First-principles data

With Hartree-Fock, we obtain for chalcopyrite CuBS2 (applied [110]–[001] shear of +1.12%) a theoretical energy band gap of 9.38 eV. Measurements on unstrained CuBS2 (I-42d) find a band gap of 3.61 eV (powder, UV-Vis diffuse reflectance).
With DD-r²SCANH+SOC, we obtain for C6H6Se4 in P21, #4 (at 1.5 GPa) a theoretical energy band gap of 1.92 eV.
Calculations on C10H8As3O6V in C2, #5 with HSE06+D3 (remark: doubtful: it relaxed to a cell whose proportions differ from the given one's by over 8%) yield a theoretical energy band gap of 2.90 eV.
With HSE, we obtain for Ru6AgCu in C2/m a theoretical energy band gap of 0.00 eV.
Calculations on Ca2Pt2Pd2P3 in I-4m2 with HSE12s yield a theoretical energy band gap of 0.00 eV.
With HSE, we obtain for ZrScTi2V2Ru2 in P-4m2, #115 a theoretical energy band gap of 0.00 eV.
With MS2, we obtain for PdSeBr in C2/m, #12 a theoretical energy band gap of 0.91 eV.
Calculations on Mg4Sn2S3Se3 in Cm, #8 with GGA-PBEsol yield a theoretical energy band gap of 0.72 eV.
Calculations on Na2Li2MgZnTe4 in Cm (+1.2% uniaxial strain along [010]) with HSE yield a theoretical energy band gap of 1.99 eV.
With HSE, we obtain for Pb2HgS2I2 in C2/m, #12 a theoretical energy band gap of 2.79 eV.
With HSE, we obtain for ZnGeSe in P3m1, #156 a theoretical energy band gap of 0.00 eV.
Calculations on Mn2FeCoC4 in I-4, #82 (-1.2% [001] uniaxial strain) with HSE yield a theoretical energy band gap of 0.00 eV.
With LDA, we obtain for CdNb2O6 (cadmium metaniobate) in C2/m, #12 a theoretical energy band gap of 3.05 eV.
Calculations on CaZr2Pt3 in P4/mmm, #123 with r²SCAN yield a theoretical energy band gap of 0.00 eV.
With LDA, we obtain for Cd2GeSiAs4 in I-42m a theoretical energy band gap of 0.00 eV.
With sX-LDA, we obtain for rock-salt HgSe in Fm-3m a theoretical energy band gap of 0.00 eV. In the lab, HgSe (F-43m) shows a band gap of 0.0 eV (zero-gap material).
With HSE, we obtain for ZrPt6Ag in P4/mmm, #123 (-2.4% equibiaxial strain in (001)) a theoretical energy band gap of 0.00 eV.
With rVV10, we obtain for CoIrAl in F-43m, #216 (parallel (FM) spin order) a theoretical energy band gap of 0.00 eV.
Calculations on BaSrTe2 in P4/mmm, #123 with r²SCAN yield a theoretical energy band gap of 2.05 eV.
Calculations on MnCr2Co3 in C2/m with HISS yield a theoretical energy band gap of 0.00 eV.
Calculations on MgAu2F12 in P-4m2, #115 (at 1 GPa) with B3LYP yield a theoretical energy band gap of 3.51 eV.
Calculations on C6H4F8N2O6 in P-1 (+0.8% biaxial strain in the (100) plane) with HSE06+D3 yield a theoretical energy band gap of 6.36 eV.
Calculations on Ni7SnAl4 in P-3m1, #164 with OFR2 yield a theoretical energy band gap of 0.00 eV.
With GGA-PBEsol, we obtain for Ti2Sb2TeSe in Imm2, #44 a theoretical energy band gap of 0.00 eV.